Q: What does r2SCAN give for Al4TaNb3O16 in Immm?
A: The crystal density is 5.527 g cm⁻³, the mean nearest-neighbor separation is 1.938 Å, the a is 6.380 Å, the lattice parameter b is 6.491 Å, the c-axis lattice parameter is 11.95 Å and the average distance from Nb to its 6 nearest neighbors is 1.980 Å.

Task: estimate the PBEsol result for Pt₃AlLa₂ in No. 166.
Answer: crystal density 12.65 g cm⁻³, mean nearest-neighbor separation 2.801 Å, a 5.655 Å, c-axis lattice parameter 12.66 Å, average distance from Al to its 6 nearest neighbors 2.667 Å and average distance from Pt to its 6 nearest neighbors 2.774 Å

Q: What does PBE give for Sc₂ZnO₄ in No. 227?
A: The crystal density is 4.273 g cm⁻³, the mean nearest-neighbor separation is 2.068 Å, the a is 8.801 Å and the average distance from Sc to its 6 nearest neighbors is 2.122 Å.

Q: What does PBE give for HfNb2Zr3C3N3 in P31m?
A: The crystal density is 8.287 g cm⁻³, the mean nearest-neighbor separation is 2.254 Å, the a is 5.495 Å, the c-axis lattice parameter is 5.488 Å, the average distance from Hf to its 6 nearest neighbors is 2.286 Å and the average distance from Nb to its 6 nearest neighbors is 2.254 Å.

Task: estimate the PBE result for SnHfSi₂O₈ in No. 2.
Answer: crystal density 6.550 g cm⁻³, mean nearest-neighbor separation 1.835 Å, a 4.593 Å, lattice parameter b 5.338 Å, c-axis lattice parameter 5.349 Å and average distance from Sn to its 6 nearest neighbors 2.072 Å

Q: What does PBE+D3(BJ) give for WNbTaSe₅S in No. 8?
A: The crystal density is 8.053 g cm⁻³, the mean nearest-neighbor separation is 2.520 Å, the a is 15.85 Å, the lattice parameter b is 3.355 Å, the c-axis lattice parameter is 7.325 Å and the conventional unit cell angle β is 110.5 degrees.

Q: What does PBEsol give for SnSi₂Ge in No. 42?
A: The crystal density is 4.066 g cm⁻³, the mean nearest-neighbor separation is 2.445 Å, the a is 4.040 Å, the lattice parameter b is 9.685 Å, the c-axis lattice parameter is 10.34 Å and the average distance from Si to its 4 nearest neighbors is 2.452 Å.

Q: What does PBE give for Ga₃Cs₄BSe₁₂ in No. 1?
A: The crystal density is 4.113 g cm⁻³, the mean nearest-neighbor separation is 2.596 Å, the a is 6.793 Å, the lattice parameter b is 7.921 Å, the c-axis lattice parameter is 13.27 Å and the average distance from B to its 4 nearest neighbors is 2.077 Å.

Task: estimate the LDA result for orthorhombic CaHfO3 in Pnma.
Answer: crystal density 7.279 g cm⁻³, mean nearest-neighbor separation 2.103 Å, a 5.662 Å, lattice parameter b 7.849 Å, c-axis lattice parameter 5.473 Å and average distance from Hf to its 6 nearest neighbors 2.058 Å
As measured, it has a = 5.733, b = 7.98, c = 5.57 Å (powder, X-ray diffraction, on the paper's own axes).

Task: estimate the PBE result for TiSn₂SiO₈ in No. 71.
Answer: crystal density 5.583 g cm⁻³, mean nearest-neighbor separation 1.893 Å, a 6.109 Å, lattice parameter b 6.543 Å, c-axis lattice parameter 6.567 Å and average distance from Si to its 6 nearest neighbors 1.845 Å

Task: estimate the LDA result for AlGa₃N₂AsP in No. 8.
Answer: crystal density 5.008 g cm⁻³, mean nearest-neighbor separation 2.069 Å, a 7.051 Å, lattice parameter b 7.017 Å, c-axis lattice parameter 4.961 Å and conventional unit cell angle β 90.07 degrees

Task: estimate the r2SCAN result for Al₄ScYN₆ in No. 6.
Answer: crystal density 4.255 g cm⁻³, mean nearest-neighbor separation 1.966 Å, a 5.397 Å, lattice parameter b 3.022 Å, c-axis lattice parameter 7.799 Å and conventional unit cell angle β 91.10 degrees